{"compound": "tetragonal VLaO4", "system": "at 1.5 GPa", "observed": "VLaO4 (P21/c) at ambient pressure: volume = 13.91 Å³/atom (diffraction)", "method": "GGA-PBEsol", "average volume per atom [Å^3/atom]": 14.7}
{"compound": "CsCl-type AlCo", "method": "DFT-LDA", "average volume per atom [Å^3/atom]": 10.8}